Calculated properties

When AgZr2 (I4/mmm, tetragonal) is calculated with DFT-PBEsol, the average volume per atom is 21 Å³ per atom. When AgZr2 (I4/mmm) is measured, the volume is 21.08 Å³/atom (diffraction).